DFT results

formula; space group; system; method; calculated Eg [eV]; measured
Ti₂CoIrGe₂; Pmc2₁; -; r2SCAN+rVV10; 0.0; -
WMoO₆; -; 2D sheet, biaxially strained in plane by +1%; PBE0@PBE; 3.8; -
Ca₂Al₂Te₅; P3̄m1; -0.8% (0001) biaxial strain; HSE03; 1.0; -
Nb₃Mo₂Cu; P4/mmm; -; HSE06; 0.0; -
SrBi2TiO6; R3; at 12 GPa; HSE06; 3.9; -
cubic BaTiO3; Pm-3m; at 4 GPa; GW (G0W0@PBEsol); 3.2; BaTiO3 (Pm-3m) at ambient pressure: band gap 3.41 eV (thermal gap from high-temperature equilibrium conductivity (above 600 C), conductivity minimum vs PO2)
Co₆Ge₅Al; Cmmm; -; HSE06; 0.0; -
ZrSiC₂; P6₃mc; -; WC; 0.8; -
cesium zirconium iodide; Fm3̄m; -; PBEsol; 1.7; -
AgCu; R3̄m; ε_[0001] = -1.5%, uniaxial; SCAN+rVV10; 0.0; -
InAsSTe2; Imm2; -; vdW-DF-C09; 0.0; -
OsSnPb; Ima2; -; PBEsol; 0.0; -
Ta₃Ru₄Zn; R3̄m; -; HSE06; 0.0; -
MgTi2B6; P6/mmm; -; HSE06; 0.0; -
zircon scandium vanadate; -; uniaxial ε_[001] = -3.6%, ε⊥ = 0; HSE06; 4.4; unstrained ScVO4 (I41/amd): optical gap 3.49 eV (77 K, lowest band of the luminescence excitation spectrum)
MgCo4In3; P4/mmm; -; HSE06; 0.0; -
SnVF₅; Immm; NSP calculation; LDA; 0.0; -
NaLiCrO4; I-4; -; HLE17; 2.9; -
C₆H₂₀Cl₂N₂O₁₀; C2/c; under 1.5 GPa pressure; PBE0-1/3; 9.5; -
Hf₃GeC₂; P6₃/mmc; -; r2SCAN; 0.0; -
AuIn2; Fm-3m; +5.4% shear strain between [001] and [110]; LDA; 0.0; unstrained AuIn2 (Fm-3m): band gap 0 eV (a metal, no gap)
VSiSe; P4/nmm; cell parameters taken from NbSiSe; LDA (VWN); 0.0; -
Sr₂CaNP; Imma; cell parameters taken from Sr₂CaNAs; HSE06; 1.3; -
ZrNbRu₂Co₂; Imm2; cell parameters taken from TiNbRu₂Co₂; r2SCAN; 0.0; -
SiGe; P-4m2; +0.5% biaxial strain in the (100) plane; HSE06; 1.0; Si0.5Ge0.5 (alloy, amorphous): optical gap 1.43 eV (film, hydrogenated a-Si,Ge:H, about 50 at.% Ge, magnetron sputtered, Tauc plot)
Ag2MgGeS2Se2; Fmm2; -; HISS+SOC; 1.8; -
Al₇Sb₅As₂; R3m; -; LDA; 0.5; -
KAlBiH; P3m1; -; HSE06; 1.3; -
In₂Sb₂S₃Te₃; P2/m; [100], [010] shear strain component = +3.6%; r2SCAN+D3(BJ); 0.0; -
ZnSnSCl2; Cmcm; -; HSE06; 3.1; -
RhCo₄Ga₅; P4/mmm; ε_[001] = +1%, uniaxial; HSE06; 0.0; -
Ti₆Si₂BC; C2/m; -; PBEsol; 0.0; -